Simulation summary

SrPd9Sb2P3 in P-62m by r²SCAN → formation energy -0.37 eV/atom
KFe₂As₂ in I4/mmm by r2SCAN+rVV10 → formation energy -0.35 eV/atom
NaCl-type terbium monoselenide by r²SCAN → formation energy -2.03 eV/atom
Mo₃Si₄ in I4/mmm by r2SCAN+rVV10 → formation energy -0.22 eV/atom
CaP in Fm-3m by PBEsol → formation energy -0.69 eV/atom
Lu₂H₅ in R3̄m by r2SCAN+rVV10 → formation energy -0.71 eV/atom
Li₃Al₄ in P4̄m2 by r²SCAN → formation energy -0.12 eV/atom
elpasolite Cs₂NaInF₆ by HSE06 → formation energy -2.85 eV/atom
ThC2 in I4/mmm by PBEsol → formation energy -0.23 eV/atom [measured: ThC2 (monoclinic, C2/c): formation enthalpy -117.2 kJ/mol (298 K)]
InSnTe in R-3m by vdW-DF3-opt2 → formation energy -0.16 eV/atom
BiSbSeS₂ in R3m by r2SCAN+rVV10 → formation energy -0.32 eV/atom
Na2Sb in P-62m by r²SCAN → formation energy -0.51 eV/atom
ordered Mg₀.₅Zn₀.₅ in P6₃/mmc by r²SCAN → formation energy -0.09 eV/atom [measured: MgZn (phase not stated): formation enthalpy -4 kcal/mol, or -0.0867 eV/atom (298 K)]
Tl2NiMnO6 in R3 by r2SCAN+U → formation energy -1.23 eV/atom
cadmium metastannate (CdSnO₃) in Pnma by r²SCAN → formation energy -1.64 eV/atom
tantalum pentoxide (Ta₂O₅) in C2/m by HSE06+D3 → formation energy -2.86 eV/atom [measured: Ta2O5 (phase not stated): formation enthalpy -488.8 kcal/mol (298 K, combustion calorimetry)]
FLiBe (Li₂BeF₄) in Cmcm by r2SCAN+rVV10 → formation energy -3.30 eV/atom [measured: Li2BeF4 (R-3): formation enthalpy -2273 kJ/mol (298 K, Kubaschewski's thermochemical tables)]
Na3MgPd2Cd4 in P4/mbm by r²SCAN → formation energy -0.24 eV/atom
SrAcTl2 in Fm-3m by r²SCAN → formation energy -0.50 eV/atom
LiCa₂SiN₃ in C2/m by r²SCAN → formation energy -1.22 eV/atom
PtTe in P3̄m1 by r2SCAN+rVV10 → formation energy -0.29 eV/atom
Li₆ZnSi₃ in P6̄m2 by r2SCAN+rVV10 → formation energy -0.24 eV/atom
Ti₅Te₂ in I4/mmm by r2SCAN+D4 → formation energy -0.42 eV/atom
LaYAc₂Sb₂ in P4̄m2 by r²SCAN → formation energy -0.97 eV/atom